| Crystal | Symmetry | Case | Functional | Remark | Result | experiment |
|---|---|---|---|---|---|---|
| LiCr3O8 | Pnnm | Mg substituting for Li, 1 in 4 | PBEsol | not the ground state; doubtful: the cells may be in different spin or electronic states, so their differences needn't come from the stated change | net spin moment of the cell 11.02 μB; largest spin moment on one atom 2.028 μB | - |
| Ag | Fm-3m | (001) surface, 6.2 Å film | r2SCAN | - | density of states within about 0.2 eV of the Fermi level 0.345 states/eV per atom | - |
| tetragonal Ge2CO2 | I-4m2 | - | PBE+D3(BJ) | - | lattice constant a 3.131 Å; lattice constant c 12.41 Å; density 5.169 g/cm³; mean distance to the nearest neighbour 1.846 Å; mean spacing of the layers 6.203 Å | - |
| trigonal ordered Cd0.5Zn0.5Se (11-20) | P3m1 | d_slab = 4.2 Å | PBE | - | surface energy 0.19 J/m2 | - |
| tetragonal IrCoCdSi (110) | P4mm | d_slab = 8.0 Å | r2SCAN | doubtful | work function 4.65 eV | - |
| hexagonal NbC (11-20) | P6_3/mmc | d_slab = 6.2 Å | PET-OMAD-S (machine-learned potential) | - | surface energy 3.06 J/m2 | NbC (Fm-3m): mean surface energy = 2.35 J/m² |
| orthorhombic CuAl4 (001) | Immm | d_slab = 14.0 Å | r2SCAN | - | work function 4.00 eV | - |
| β-Ga2O3 (100) | - | d_slab = 17.9 Å | PBE+D3 | - | electron affinity 4.77 eV | electron affinity = 4 eV (single crystal, (100) face, photoemission spectroscopy) |
| monoclinic ZnCr2O2Se2 | Cm | P atom occupying a Se lattice site (site 2 of 3), on 1 of 8 sublattice sites | PBEsol | - | substitution energy 0.98 eV | - |
| rhombohedral HfZrCO (11-20) | R3m | d_slab = 8.1 Å | PBEsol | - | mean distance to the nearest neighbour 2.177 Å; distance between the film's outermost nuclei 6.465 Å; shortest distance between two atoms 2.129 Å | - |
| M'-type YTaO4 (010) | - | d_slab = 16.6 Å | LDA | doubtful: it includes the strain energy of another functional's geometry | surface energy 1.02 J/m2 | - |
| cubic ordered Mo0.875W0.125 | Im-3m | Au atom occupying a W lattice site, on 1 of 4 sublattice sites | PBEsol | - | lattice constant a 6.268 Å; mean distance from the doped site to its 8 nearest neighbours 2.779 Å; change in volume per atom 0.275 % | - |
| W2MoSi6 | C222 | - | PET-OMat-S (machine-learned potential) | - | formation energy -0.33 eV/atom | - |
| orthorhombic RuNiSi2 (010) | Pmn2_1 | d_slab = 10.9 Å | MACE-MPA-0 (machine-learned potential) | - | surface energy 2.39 J/m2 | - |
| In2SnPb | I-42d | - | MACE-MPA-0 (machine-learned potential) | doubtful: the cell and its end members may not have kept one structure | energy of mixing from InSn and InPb in the I-4m2 structure -2.125 meV/atom | - |
| delta-WN | P-6m2 | (11-20) surface, 7.1 Å film | LDA | doubtful: it includes the strain energy of another functional's geometry | surface energy 2.53 J/m2 | - |
| monoclinic GeO2 (001) | C2/m | d_slab = 6.4 Å | PBE | - | mean distance to the nearest neighbour 1.826 Å; distance between the film's outermost nuclei 5.005 Å; shortest distance between two atoms 1.748 Å | - |
| WC-type MoN (11-20) | P-6m2 | d_slab = 4.3 Å | PBE | - | density of states within about 0.2 eV of the Fermi level 0.758 states/eV per atom | - |
| monoclinic HfSnSe4 | P2/m | two-dimensional (2D) nanosheet, 2 layers thick | PBE+D3(BJ) | - | density of states within about 0.2 eV of the Fermi level 0.214 states/eV per atom | - |
| tetragonal RuNi2AgAl4 | P4/mmm | - | LDA | - | density of states within about 0.4 eV of the Fermi level 0.442 states/eV per atom | - |
| TiNbSi4 | F222 | (110) surface, 6.2 Å film | PBEsol | - | density of states within about 0.2 eV of the Fermi level 0.656 states/eV per atom | - |
| trigonal GeSi4C | P3m1 | Bi atom occupying a Ge lattice site, ε_biaxial = -2%, strain plane (0001) in the ordered-cell basis, doping level 1/4 | PBEsol | - | density of states within about 0.4 eV of the Fermi level 0.226 states/eV per atom | - |
| cubic Ti2MoAl (110) | Fm-3m | d_slab = 6.7 Å | PBE | - | density of states within about 0.2 eV of the Fermi level 1.121 states/eV per atom | - |
| CdTe | - | - | bond-order (force field) | - | volume 34.1 Å³/atom | volume = 34.01 Å³/atom (diffraction) |
| monoclinic Ru2Rh | C2/m | - | r2SCAN | - | lattice constant a 9.769 Å; lattice constant b 2.707 Å; lattice constant c 6.361 Å; density 12.40 g/cm³; mean distance to the nearest neighbour 2.634 Å; β of the conventional cell 103.8 ° | - |
| NiBr2 | - | S atom occupying a Br lattice site in a sheet, on 1 of 24 sublattice sites | r2SCAN | - | calculated widest gap near the Fermi level 1.324 eV; calculated gap between filled and empty levels 0.000 eV | - |
| WMo3Te8 | P-6m2 | neutral W-on-Mo antisite (site 1 of 2), 36-atom cell, from the pure elements | PBEsol | doubtful: it includes the strain energy of another functional's geometry | formation energy 0.63 eV | - |
| rhombohedral Hf2ZrTi2N5 | R-3m | - | PBE | doubtful: it includes the strain energy of another functional's geometry | formation energy -1.70 eV/atom | - |
| Sc4AlN5 | I4/mmm | (110) surface, 4.4 Å film | SevenNet-0 (machine-learned potential) | - | surface energy 0.98 J/m2 | - |
| 2H-MoTe2 | P63/mmc | sheet, 1 layer | rev-vdW-DF2 | - | electron affinity 3.97 eV | MoTe2 (P63/mmc): electron affinity = 4.14 eV (film, 5.6 nm, UPS valence edge combined with the Tauc gap) |
| SnZnSSe | R3m | sheet, 1 layer | MS2 | - | calculated band gap 1.83 eV | - |
| rhombohedral ordered Si0.5Sn0.5 | R3m | - | r2SCAN | - | density of states within about 0.4 eV of the Fermi level 0.099 states/eV per atom | - |